Ga₂Al₃NP₄ in Cm, (100) plane strained biaxially by -1% / DFT-PBEsol (remark: doubtful) / hole conductivity effective mass (directional harmonic mean) 0.316 m_0
MgCdZn₂S₄ in P3m1, P3m1 ordering, 40% unlike pairs / WC (remark: doubtful: it includes the strain energy of another functional's geometry) / energy per atom referenced to the P3m1-ordered phase with 20% unlike pairs 3.362 meV/atom
Ba2FeNbO6 in P4/mmm, started as Amm2 / DFT (LDA) / density of states within about 0.2 eV of the Fermi energy 0.262 states/eV per atom / spin polarization P close to the Fermi level -42.85 % / maximum spin magnetic moment on a single atom 3.319 Bohr magnetons / energy difference ΔE with respect to the P4/mmm phase 0.00 meV/atom
zinc-blende CdSe in F-43m / SevenNet-l3i5 (machine-learned potential) / isotropic shear modulus μ (Hill approximation) 13.74 GPa / Hill-averaged Young's modulus 37.39 GPa / elastic stiffness coefficient c11 55.41 GPa / elastic stiffness coefficient c12 39.18 GPa / elastic stiffness coefficient c44 19.56 GPa / isotropic Poisson ratio (VRH) 0.360 [measured: CdSe (F-43m): Young's modulus = 53 GPa (film, on GaSb (211)B substrate, nanoindentation); CdSe (P63mc): shear modulus = 15.3 GPa, Poisson's ratio = 0.37]
Sc2InGaO6 in P-6m2 / BLYP / computed energy band gap 2.44 eV
Sn₃S₄Se₂ in P3̄m1 / rVV10 / cell length a 3.805 angstrom / lattice parameter c 17.73 angstrom / D_calc 4.797 g/cc / avg. NN distance r_NN 2.667 angstrom
B2 cobalt aluminide, in the unit cell of CoFe / DFT-PBEsol / density of states within about 0.2 eV of the Fermi energy 0.382 states/eV per atom / ⟨v_F⟩ 3.066 10⁵ m/s / isotropic shear modulus μ (Hill approximation) 136.0 GPa / Hill-averaged Young's modulus 337.6 GPa / elastic stiffness coefficient c11 353.2 GPa / elastic stiffness coefficient c12 150.1 GPa [measured: unstrained CoAl (B2, Pm-3m): Young's modulus = 294 GPa]
HfV₃O₈ in Cmmm / LAK / computed energy band gap 0.00 eV
Mg₃SSeTe in Imm2 / DFT-PBEsol / softest optical mode frequency at q = 0 (negative if unstable) 54.20 1/cm / orientationally averaged electronic relative permittivity ε_r,∞ 4.940 / zero-frequency electronic refractive index (directional average) 2.223
ScNbO₄ (scandium niobate) in P4̄m2, external pressure of 6 GPa / PBE+SOC / computed energy band gap 1.85 eV [measured: ScNbO4 (monoclinic wolframite-type, P2/c) at ambient pressure: band gap = 4.8 eV (powder, UV-vis diffuse reflectance)]
InB₃N₃P in Pmm2 / SCAN (remark: doubtful) / hole conductivity effective mass (directional harmonic mean) 0.545 m_0
SrMn2As2 in P-3m1, +1.6% biaxial strain in the (0001) plane / DFT (r2SCAN) / maximum spin magnetic moment on a single atom 4.112 Bohr magnetons [measured: unstrained SrMn2As2 (trigonal CaAl2Si2-type, P-3m1): ordered moment = 3.6 μB (for Mn, neutron diffraction)]